When TiPbO3 (P4mm) is measured, the volume is 12.66 Å³/atom (90 K, diffraction). According to DFT (PBE), tetragonal TiPbO3 [P4mm] (remark: doubtful: it relaxed to a cell whose proportions differ from the given one's by over 8%) has a volume per atom of 14.1 Å³/atom.

At the MACE-MPA-0 (machine-learned potential) level, CeOTe [F-43m] (remark: without LO-TO splitting) shows a highest phonon wavenumber at q = 0 (without LO–TO splitting) of 177 cm^-1.

At the PET-OMAD-S (machine-learned potential) level, ordered Ta0.5Nb0.5N [Pm] ((001) biaxial strain, ε = -1%) shows a volume per atom of 10.5 Å³/atom.

At the MACE-MPA-0 (machine-learned potential) level, CaCu2SnSe4 [I-4] shows a B_0 of 46 GPa.

According to DFT (PBE), D023 Al3Hf [I4/mmm] (ε_[001] = -2%, uniaxial) has a near-Fermi-level density of states (DOS, window half-width ≈ 0.2 eV) of 0.290 states/eV per atom.

In experiments on Cs2TeBr6 (Fm-3m), the optical gap is 2.68 eV (powder, UV-visible absorption). According to PBEsol+SOC, vacancy-ordered double perovskite Cs2TeBr6 has a calculated band-gap energy of 1.81 eV.

Experimentally, unstrained Ba2YTaO6 (Fm-3m) has a band gap of 4.6 eV (powder, diffuse reflectance). At the DFT (PBEsol) level, Ba2YTaO6 [P4/mmm] (-1% uniaxial strain along [110]) shows a calculated minimum vertical band gap of 2.413 eV.

According to HSE06@PBE, WMoO6 [Pmm2] (-2.4% biaxial strain in the (001) plane) has a calculated minimum vertical band gap of 2.546 eV.

At the PBE+SOC level, a 2D slab of TaSe2 shows an electron work function of 5.37 eV.

According to DFT (PBEsol), Al3InN4 [I4/mmm] (+1.2% uniaxial strain along [001]) has a calculated minimum vertical band gap of 3.279 eV.

At the PBEsol+D3(BJ) level, rutile GeO2 [P42/mnm] (+1.5% biaxial strain in the (001) plane, other dimensions held) shows a strain energy per atom of 5.945 meV/atom and an average in-plane stress (tensile positive) of 6.929 GPa.

At the DFT (PBEsol) level, CsCdF2I [Pmmm] (+1% biaxial strain in the (001) plane, other dimensions held) shows a calculated minimum vertical band gap of 2.079 eV.

According to DFT (PBEsol), a 2D slab of CrWO6 (remark: doubtful) has an ionization potential (IP) of 8.95 eV.

At the DFT (PBE) level, CrNbN2 [P3m1] shows a calculated density of 6.071 g cm⁻³, a mean nearest-neighbour distance of 1.931 Å, a lattice parameter a of 3.159 Å, a lattice constant c of 5.473 Å and an average Cr-site bond length (4 nearest neighbors) of 1.892 Å.

At the PW91 level, PbSc2 [P6_3/mmc] shows a near-Fermi-level density of states (DOS, window half-width ≈ 0.2 eV) of 1.690 states/eV per atom.

According to PET-OMAD-S (machine-learned potential), CsCl-type LiPd ((001) biaxial strain, ε = -1%) has a strain energy per atom of 0.719 meV/atom and an average in-plane stress (tensile positive) of -0.901 GPa.

At the DFT (PBE) level, InPN2 [P3m1] shows a volume per atom of 14.0 Å³/atom.

Experimentally, Si (Fd-3m) has a volume of 20.02 Å³/atom (diffraction). According to DFT (PBEsol), 4H-Si has a volume per atom of 20.1 Å³/atom.

At the GFN1-xTB (tight binding) level, Ga3AlP3Sb [Amm2] shows a volume per atom of 23.3 Å³/atom.

At the DFT (PBEsol) level, LuIn3 [Pm-3m] (-2.4% biaxial strain in the (001) plane) shows a near-Fermi-level density of states (DOS, window half-width ≈ 0.2 eV) of 0.424 states/eV per atom, a strain energy per atom of 11.06 meV/atom and an average in-plane stress (tensile positive) of -3.224 GPa.

At the PBE+D3(BJ) level, 3R-WS2 shows an electron effective mass m* of 0.53 m_e.

According to GFN1-xTB (tight binding), 4H-GeC ((0001) biaxial strain, ε = +1%) has a volume per atom of 12.6 Å³/atom.

At the DFT (PBEsol) level, WO3 [Pm-3m] (-3% uniaxial strain along [110]) (remark: without LO-TO splitting) shows a highest phonon wavenumber at q = 0 (without LO–TO splitting) of 628 cm^-1.

At the CHGNet 0.3.0 (machine-learned potential) level, Ni4CaO8 [R-3m] ((0001) biaxial strain, ε = -2.4%) shows a volume per atom of 11.8 Å³/atom.

At the r2SCAN meta-GGA level, GeSiO4 [P21/c] (+1.5% uniaxial strain along [001]) shows a lattice parameter a of 5.125 Å, a b-axis length of 4.279 Å, a lattice constant c of 5.182 Å, a calculated density of 5.298 g cm⁻³, a mean nearest-neighbour distance of 1.786 Å and a d_min(Ge–first shell) of 1.865 Å.

At the PBE0 level, Sc2Cu2S3Se [C2] (ε_[100] = -1%, uniaxial) shows a calculated band-gap energy of 2.87 eV.

In the lab, unstrained CuAl2 (CuAl2 type, I4/mcm) shows a band gap of 0 eV (a metal, no gap). According to r2SCAN meta-GGA, CuAl2 [C2/m] ((001) biaxial strain, ε = +1%) has a calculated band-gap energy of 0.00 eV.

According to DFT (PBE), TiWO4 [P-42_1m] (remark: doubtful: the average over energy may be far from the value at the Fermi level itself, and can even change the other way) has a near-Fermi-level density of states (DOS, window half-width ≈ 0.4 eV) of 0.492 states/eV per atom.

At the r2SCAN meta-GGA level, Ta2ZrHfSi4 [Pmm2] shows a heat of formation of -0.38 eV per atom.

At the r2SCAN meta-GGA level, NiPdGe2 [Pmn2_1] (ε_[001] = -0.5%, uniaxial) shows a near-Fermi-level density of states (DOS, window half-width ≈ 0.2 eV) of 0.299 states/eV per atom, a strain energy per atom of 0.153 meV/atom and a stress along the uniaxial loading direction (positive for tension) of -0.564 GPa.

According to DFT (PBE), TiVB [Pnma] has a lattice parameter a of 5.942 Å, a b-axis length of 3.267 Å and a lattice constant c of 7.273 Å.

According to PET-OMat-S (machine-learned potential), LaFe5 [P6/mmm] has an elastic modulus C44 of 52.13 GPa, a ν (Hill average) of 0.292, a longitudinal acoustic velocity (polycrystalline average) of 4.467 km/s, a transverse sound velocity v_t of the polycrystalline aggregate of 2.421 km/s and an elastic Debye temperature θ_D of 323.1 K.